Calculated properties

Formula	Space group	Case	experiment	Functional	Remark	Result
rutile titania	P4_2/mnm	-	shear modulus = 112.4 GPa (rutile, 298 K, isotropic average), Young's modulus = 283 GPa (rutile, ceramic), Poisson's ratio = 0.28 (rutile), C11 = 267.4 GPa (rutile, single crystal), C12 = 177.96 GPa (rutile, single crystal, 298 K), C13 = 147 GPa (single crystal, 300 K)	PBE0	-	isotropic shear modulus 127 GPa; isotropic Young's modulus 325 GPa; isotropic Poisson's ratio 0.277; elastic constant C11 304 GPa; elastic constant C12 196 GPa; elastic constant C13 173 GPa
theta-CuAl2	I4/mcm	-	bulk modulus = 113.4 GPa (4.2 K, ultrasonic pulse-echo)	rev-vdW-DF2	-	bulk modulus 99 GPa
alpha-thorium dicarbide	C2/c	-	formation enthalpy = -117.2 kJ/mol, or -0.4049 eV/atom (monoclinic, 298 K)	r2SCANh	-	formation energy -0.4 eV/atom
monazite europium(III) phosphate	-	-	b = 6.864 Å (powder X-ray diffraction, on the paper's own axes)	r2SCAN0	-	lattice constant a 6.325 Å; lattice constant b 6.857 Å; lattice constant c 7.998 Å; cell angle β 126.25 degrees
Tb3Fe5O12	Ia-3d	-	-	r2SCAN+D4	-	isotropic shear modulus 77.0 GPa; isotropic Young's modulus 201 GPa; isotropic Poisson's ratio 0.306; elastic constant C11 279 GPa; elastic constant C12 120 GPa; elastic constant C13 120 GPa
Sn2RbBr5	I4/mcm	-	optical gap = 3.2 eV (powder, optical spectroscopy)	HSE06, corrected for spin-orbit coupling	-	calculated least direct gap 3.22 eV
Ba6Al4B14O33	P-1	-	volume = 12.44 Å³/atom (290 K, diffraction)	PBE0	-	volume 13 Å³/atom
B2 thallium(I) bromide	-	-	a = 3.99 Å (CsCl type)	PBE	-	lattice constant a 4.053 Å
nickel orthotellurate	R3	-	formation enthalpy = -1265 kJ/mol (powder, 298 K, transpiration vapour pressure)	PBEsol	-	formation energy -0.9 eV/atom
Ru4CeP12	Im-3	-	-	optB86b-vdW	-	spin moment of Ce 0.00 μB
Ru3Ba4O10	Cmce	-	bulk modulus = 113.3 GPa (X-ray diffraction to 5.4 GPa)	r2SCAN+D3	-	bulk modulus 112 GPa
weissbergite (thallium antimony sulfide)	P-1	structure from r2SCAN with the rVV10 vdW correction	band gap = 1.67 eV (direct)	evGW0	-	calculated band gap 2.2 eV
GaInO3 II	-	-	-	PBE	-	formation energy -1.7 eV/atom
copper(I) azide	I4_1/a	-	formation enthalpy = 67.23 kcal/mol	RPBE	-	formation energy 0.6 eV/atom
bismuth oxyselenide	I4/mmm	r2SCAN-optimized structure	-	HLE17	-	calculated band gap 0.8 eV
SnVRh2	I4/mmm	-	-	optB88-vdW	-	net magnetic moment 0.3 μB/atom
In2Li2SiS6	Cc	r2SCAN-optimized structure	band gap = 3.61 eV	HLE17	-	calculated band gap 2.8 eV
1T-tin(IV) selenide	-	-	formation enthalpy = -121.34 kJ/mol	OFR2	-	formation energy -0.4 eV/atom
pyrochlore lanthanum hafnium oxide	-	-	-	r2SCAN+rVV10	the highest of several	LO phonon at Γ 653 cm⁻¹
Li2SO4·H2O	P2_1	-	volume = 10.33 Å³/atom (diffraction)	RPBE	-	volume 12 Å³/atom
cubic disodium tungstate	-	-	volume = 13.59 Å³/atom (298 K, diffraction)	r2SCAN	-	volume 13 Å³/atom
B20 rhenium monosilicide	-	-	volume = 13.61 Å³/atom (diffraction)	rev-vdW-DF2	-	volume 14 Å³/atom
cubic boron arsenide	F-43m	-	a = 4.777 Å (cubic, 298 K)	r2SCAN+D3	-	lattice constant a 4.764 Å
fluorite terbium dioxide	Fm-3m	4f states included as valence states	a = 5.22 Å (fluorite type)	RPBE	-	lattice constant a 5.367 Å
rocksalt lead(II) telluride	Fm-3m	-	longitudinal speed of sound = 2910 m/s (rock-salt, ultrasonic), transverse speed of sound = 1610 m/s (rock-salt, ultrasonic), Debye temperature = 125 K (cubic, single crystal)	vdW-DF3-opt2	-	longitudinal speed of sound 3.09 km/s; transverse speed of sound 1.79 km/s; Debye temperature 172 K
C15 V2Zr	Fd-3m	-	-	SCAN	-	formation energy 0.1 eV/atom
rhombohedral antimony	R-3m	-	bulk modulus = 38 GPa (adiabatic, ultrasonics)	RPBE, Reuss's bound, as under hydrostatic pressure	-	bulk modulus 20 GPa
zirconium tungstate	P2_13	-	C11 = 161.8 GPa (0 K, resonant ultrasound), C12 = 75.5 GPa (0 K, resonant ultrasound)	BEEF-vdW	-	isotropic shear modulus 31.0 GPa; isotropic Young's modulus 82.8 GPa; isotropic Poisson's ratio 0.335; elastic constant C11 132 GPa; elastic constant C12 59.6 GPa; elastic constant C13 59.6 GPa
tetragonal spinel LiZnNbO4	P4322	-	-	PBE0	of the electrons alone, at long wavelengths	refractive index 1.97; birefringence 0.0344
rocksalt lanthanum monosulfide	-	-	formation enthalpy = -456 kJ/mol (298 K)	B3LYP	-	formation energy -2.3 eV/atom
mullite-type Mn2BiO5	-	-	-	PBEsol	-	formation energy -1.6 eV/atom
AuEuSb	P6_3/mmc	-	-	HSEsol	-	formation energy -1.0 eV/atom